DFT results

1. cubic niobium-tin: r2SCAN enthalpy of formation -0.23 eV per atom [measured: NbSn0.3333 (alloy, Pm-3n): formation enthalpy -21.59 kJ/mol (298 K, Knudsen effusion mass spectrometry at high temperature)]
2. hexagonal niobium disilicide: r2SCAN enthalpy of formation -0.54 eV per atom [measured: formation enthalpy -161.1 kJ/mol (powder, 298 K, direct synthesis calorimetry)]
3. V3Mo3Ge2 in R32, #155: r2SCAN enthalpy of formation -0.36 eV per atom
4. Sr2Pd6Sn in C2/m, #12: r2SCAN+rVV10 enthalpy of formation -0.59 eV per atom
5. BiZr4Te3 in Pmmn, #59: r2SCAN enthalpy of formation -0.89 eV per atom
6. TaNbTe4 in P1, #1: r2SCAN+rVV10 enthalpy of formation -0.48 eV per atom
7. TiMnSi2 in Pbam, #55: r2SCAN enthalpy of formation -0.58 eV per atom
8. AuSb in P63/mmc: r2SCAN+rVV10 enthalpy of formation 0.03 eV per atom
9. Li2FeBO4 in C2221: HSE06 enthalpy of formation -2.17 eV per atom
10. Ti2TaSi6 in C222, #21: r2SCAN enthalpy of formation -0.51 eV per atom
11. Pr7InNb8O32 in C2, #5: r2SCAN enthalpy of formation -3.27 eV per atom
12. Ca6HfO8 in Fm-3m, #225: r2SCAN0 enthalpy of formation -3.36 eV per atom
13. Y2CdGe2 in Cmmm, #65: r2SCAN enthalpy of formation -0.70 eV per atom
14. GdNiGe in Pnma: r2SCAN enthalpy of formation -0.76 eV per atom
15. YGaSe3 in Cmc2_1, #36: rev-vdW-DF2 enthalpy of formation -1.21 eV per atom
16. MnCu12Ga3 in P4/mmm: r2SCAN enthalpy of formation -0.07 eV per atom
17. Eu3Ag2 in P4/mbm, #127: r2SCAN enthalpy of formation -0.25 eV per atom
18. BaLaSn in I4/mmm, #139: r2SCAN enthalpy of formation -0.72 eV per atom
19. SrSnS3 in Pnma, #62: HSE06+D3 enthalpy of formation -1.35 eV per atom
20. ZrNb5C5 in C2/m, #12: r2SCAN enthalpy of formation -0.71 eV per atom
21. ThGaGe in I41md, no spin: r2SCAN enthalpy of formation -0.63 eV per atom
22. TlAs3O8 in P-3, #147: HSE06 enthalpy of formation -1.14 eV per atom
23. MoSeS in Pnma: r2SCAN+D4 enthalpy of formation -0.88 eV per atom
24. V12Ge3P in Pmmm, #47: r2SCAN enthalpy of formation -0.47 eV per atom
25. Na2Ni7O14 in P-1, #2: r2SCAN+U enthalpy of formation -0.98 eV per atom
26. Sc3Mg3Pt2 in P4/mmm, #123: r2SCAN enthalpy of formation -0.68 eV per atom
27. Y8TaV7O32 in I-4, #82: B3LYP enthalpy of formation -3.33 eV per atom
28. zinc-blende MgSe in F-43m: r2SCAN enthalpy of formation -1.47 eV per atom [measured: MgSe (NaCl type (B1), Fm-3m): formation enthalpy -1.41 eV/atom (298 K)]
29. Rb2ZnSnS4 in I-4: HSE06 enthalpy of formation -0.99 eV per atom
30. Hf2NbIn in P4/mmm, #123: r2SCAN enthalpy of formation -0.18 eV per atom
31. Sr5Al9 in R-3m, #166: r2SCAN enthalpy of formation -0.30 eV per atom
32. La9Co2Pb3 in P-3m1, #164: r2SCAN enthalpy of formation -0.45 eV per atom